Simulation summary

At the HSE06@PBE level, mercurous tellurite (space group No. 28) shows a theoretical electronic band gap of 2.8 eV.
According to GGA-PBE, TiTaVSi6 (space group No. 3) (-3% equibiaxial strain in (001)) has an electronic density of states near the Fermi level (within about 0.2 eV) of 0.275 states/eV per atom, an energy relative to the unstrained structure of 35.81 meV per atom and a mean in-plane normal stress in the tension-positive convention of -14.49 GPa.
According to MACE-MPA-0 (machine-learned potential), TlInBi2 (space group No. 123) (remark: without LO-TO splitting) has a top zone-centre optical mode of 77 cm-1.
According to GGA-PBEsol, Mg2TiGeO6 (space group No. 146) (under uniaxial strain of -1.6% in the [0001] direction) has a conduction-band effective mass of 1.37 mₑ.
At the mBJ level, Mg2CdZnO4 (space group Pm) (+3.38% shear strain between [001] and [010]) shows a conduction-band effective mass of 0.40 mₑ.
According to PBEsol+U, cadmium metavanadate (space group No. 12) (remark: doubtful) has a conduction-band effective mass of 3.62 mₑ.
At the GGA-PBEsol level, ordered AlP0.2As0.8 (space group No. 160) (+0.5% equibiaxial strain in (0001)) (remark: without LO-TO splitting) shows a top zone-centre optical mode of 432 cm-1.
Experiment gives unstrained NdMn2Si2 (ThCr2Si2 type, I4/mmm) a saturation moment per atom of 1.03 μB (powder, 4.2 K, at 20 kOe, Faraday method). At the r²SCAN level, NdMn2Si2 (space group No. 139) (under uniaxial strain of -2% in the [001] direction) shows a magnetic moment per atom of 1.5 μB/atom.
At the PBE+U level, Cs4MgCo3F12 (space group No. 229) shows a heat of formation of -2.8 eV atom⁻¹.
At the MACE-MPA-0 (machine-learned potential) level, La3Ni2B2N3 (space group No. 139) (-2.4% equibiaxial strain in (001)) shows an energy relative to the unstrained structure of 11.45 meV per atom and a mean in-plane normal stress in the tension-positive convention of -5.581 GPa.
At the MACE-MPA-0 (machine-learned potential) level, Ru2CoNiAl4 (space group No. 65) (-3% equibiaxial strain in (001)) shows an energy relative to the unstrained structure of 25.47 meV per atom and a mean in-plane normal stress in the tension-positive convention of -10.68 GPa.
At the GW (G₀W₀@LDA) level, cubic caesium lead bromide shows a theoretical electronic band gap of 2.8 eV.
As measured, Cs2PbCl6 (Fm-3m) has a volume of 31.38 Å³/atom (diffraction). At the MACE-MPA-0+D3(BJ) (machine-learned potential) level, vacancy-ordered double perovskite caesium hexachloroplumbate(IV) shows a volume per atom of 33 Å³/atom.
At the GGA-PBEsol level, CsPbIClBr (space group Pmmm) (+3% shear strain between [010] and [100]) shows a conduction-band effective mass of 0.16 mₑ.
In experiments on unstrained LaRu3Si2 (P63/m), the volume is 16.55 Å³/atom (diffraction). According to PET-OMAD-S (machine-learned potential), LaRu3Si2 (space group No. 191) (+2.4% equibiaxial strain in (0001)) has a volume per atom of 16 Å³/atom.
According to GGA-PBEsol, a two-dimensional structure of Sn3S2Se4 has a cell length a of 3.747 Å, a cell length b of 19.45 Å, an average nearest-neighbour interatomic distance of 2.635 Å and a geometric thickness (center to center of the outermost atoms) of 3.237 Å.
According to GGA-PBEsol, Co6ZrSiGe5 (space group No. 187) (under uniaxial strain of +1.5% in the [1-100] direction) has a cell length a of 5.031 Å, a cell parameter along the c axis of 7.634 Å, a density of 8.373 g/cm^3, an average nearest-neighbour interatomic distance of 2.402 Å, a shortest Zr nearest-neighbour distance of 2.604 Å and a longest Zr bond length in the first coordination shell of 3.174 Å.
At the MACE-MPA-0 (machine-learned potential) level, LaSi2TaO8 (space group No. 119) shows a volume per atom of 12 Å³/atom.
According to GGA-PBE, ordered Hf0.25Ti0.75O2 (space group No. 12) (under uniaxial strain of +0.8% in the [001] direction) has a longest Ti bond length in the first coordination shell of 2.048 Å and an average lateral strain of -0.288 %.
Measurements on Li2Ga (Cmcm) find a = 4.562, b = 9.542, c = 4.364 Å (diffraction, on the paper's own axes). At the r²SCAN level, Li2Ga (space group No. 63) (+0.5% equibiaxial strain in (010)) (remark: doubtful) shows a cell length b of 9.301 Å, an average nearest-neighbour interatomic distance of 2.630 Å and a shortest Li nearest-neighbour distance of 2.643 Å.
According to GGA-PBEsol, MnVNP (space group No. 9) (-0.8% equibiaxial strain in (001)) has a cell length a of 6.449 Å, a cell length b of 10.04 Å, a cell parameter along the c axis of 5.288 Å, a density of 5.856 g/cm^3, an average nearest-neighbour interatomic distance of 1.987 Å and a shortest V nearest-neighbour distance of 1.975 Å.
In experiments on WS2 (P63/mmc), the density is 7.5 g/cm³ (C7) and a = 3.154 Å (2H). At the r2SCAN+rVV10 level, 2H-WS2 (space group P63/mmc) shows a density of 7.567 g/cm^3, an average nearest-neighbour interatomic distance of 2.409 Å, a cell length a of 3.173 Å, a cell parameter along the c axis of 12.48 Å and an avg. NN distance at the S site (3 neighbors) of 2.409 Å.
Experiment gives unstrained CrO2 (P42/mnm) a volume of 9.50 Å³/atom (diffraction). At the GGA-PBEsol level, rutile chromium(IV) oxide (space group No. 136) (under uniaxial strain of +1.5% in the [001] direction) shows a volume per atom of 9 Å³/atom.
According to PBE+D4, Al2SeS (space group P63mc) has a theoretical electronic band gap of 1.2 eV.
Experiment gives ZnS (F-43m) a volume of 20.51 Å³/atom (diffraction). According to GGA-PBE, zinc-blende ZnS has a volume per atom of 20 Å³/atom.
According to r2SCANh, GaAl2B2N5 (space group No. 160) (lattice parameters set to InAl2B2N5 values) has a theoretical electronic band gap of 3.9 eV.
At the DFT-LDA level, Cu5Pb2O6 (space group No. 162) shows an electronic density of states near the Fermi level (within about 0.4 eV) of 0.421 states/eV per atom.
Measurements on RuSe2 (Pa-3) find a volume of 17.42 Å³/atom (diffraction). At the DFT-LDA level, pyrite-type ruthenium diselenide shows a volume per atom of 17 Å³/atom.
At the SevenNet-0 (machine-learned potential) level, In2GaSb3 (space group No. 9) shows a Debye temperature ΘD from the average sound velocity of 159.9 K.
According to GGA-PBE, Ti5NbC3N3 (space group P3m1) (-1% uniaxial strain along [1-100]) has a theoretical electronic band gap of 0.0 eV.
At the GGA-PBEsol level, cuprous hydride (space group No. 186) (+2% equibiaxial strain in (10-10)) shows a minimum optical phonon frequency ω_min at the Γ point (imaginary modes negative) of 86.17 cm-1.
According to GGA-PBE, ordered AlAs0.5Sb0.5 (space group No. 160) has a cell length a of 4.231 Å, a cell parameter along the c axis of 20.77 Å, a density of 3.879 g/cm^3, an average nearest-neighbour interatomic distance of 2.542 Å, a shortest Al nearest-neighbour distance of 2.488 Å and a longest Al bond length in the first coordination shell of 2.689 Å.